{"formula": "Ga3InO6", "sg": "R3", "xc": "MACE-MPA-0 (machine-learned potential)", "volume [Å³ per atom]": 10.7}
{"formula": "Na2CaCrF7", "sg": "Ima2, orthorhombic", "xc": "PBE+U", "formation energy per atom [eV per atom]": -3.36}
{"formula": "CaSrHf2O6", "sg": "Pmm2, orthorhombic", "xc": "DFT-PBE", "remark": "doubtful", "harmonic mean of the directional hole effective masses [m_e]": 1.877}
{"formula": "jadeite (NaAlSi2O6)", "sg": "C2/c", "case": "-0.75% biaxial strain in the (001) plane", "xc": "PET-OMat-S+D3(BJ) (machine-learned potential)", "volume [Å³ per atom]": 10.1, "observed": "unstrained NaAlSi2O6 (C2/c): volume 10.04 Å³/atom (232 K, diffraction)"}
{"formula": "Fe2Pt3Ni3", "sg": "P4mm, tetragonal", "xc": "DFT-PBEsol", "net spin moment [μB/atom]": 1.14}
{"formula": "In4TeSeS2", "case": "ultrathin sheet, uniaxial strain of -1% in the sheet plane, transverse to the shortest primitive vector", "xc": "HSE06@PBE", "calculated band-gap energy [eV]": 2.16}
{"formula": "B2 RuAl", "sg": "Pm-3m", "xc": "DFT-PBEsol", "volume [Å³ per atom]": 13.2, "observed": "volume 13.39 Å³/atom (diffraction)"}
{"formula": "SnGeSeTe", "case": "sheet, +1.6% uniaxial strain along a shortest lattice vector, other dimensions held", "xc": "rSCAN", "remark": "doubtful", "IP [eV]": 4.12}
{"formula": "CaNbO2S", "sg": "P4/mmm, tetragonal", "xc": "MACE-MPA-0 (machine-learned potential)", "remark": "without LO-TO splitting", "maximum zone-center phonon frequency (no LO-TO splitting) [cm^-1]": 490}
{"formula": "EuRh2As2", "sg": "I4/mmm, tetragonal", "xc": "DFT-PBE", "volume [Å³ per atom]": 19.2}
{"formula": "In3GaSe3S", "sg": "P3m1", "case": "-1% biaxial strain in the (0001) plane", "xc": "PBE+D3(BJ)", "calculated band-gap energy [eV]": 0.59}
{"formula": "K5BaCrAs4", "sg": "Cc", "xc": "DFT-PBE", "net spin moment [μB/atom]": 0.09}
{"formula": "matlockite (PbFCl)", "sg": "P4/nmm, tetragonal", "case": "-3% (001) biaxial strain", "xc": "DFT-PBE", "lattice parameter a [angstrom]": 4.019, "cell parameter along the c axis [angstrom]": 7.744, "ρ_calc [g/cc]": 6.947, "average nearest-neighbor distance ⟨dNN⟩ [angstrom]": 2.719, "shortest F–neighbor distance in the first coordination shell [angstrom]": 2.546, "maximum first-shell F–neighbour separation r_max [angstrom]": 2.546, "observed": "unstrained PbFCl (tetragonal, P4/nmm): density 7.05 g/cm³ (298 K); unstrained PbFCl (matlockite, P4/nmm): a = 4.106, c = 7.23 Å (299 K, X-ray diffraction)"}
{"formula": "V2Ni", "sg": "Fm-3m", "case": "at 6 GPa", "xc": "PET-OMat-S (machine-learned potential)", "min. optical phonon freq. at Γ (imag. as negative) [cm^-1]": 236.2}
{"formula": "scandium aluminate (ScAlO3)", "sg": "R-3c, rhombohedral", "xc": "DFT-PBE", "remark": "without LO-TO splitting", "maximum zone-center phonon frequency (no LO-TO splitting) [cm^-1]": 726}
{"formula": "SnWO5", "sg": "I4mm, tetragonal", "xc": "r2SCAN+rVV10", "electron effective mass [m_e]": 1.32}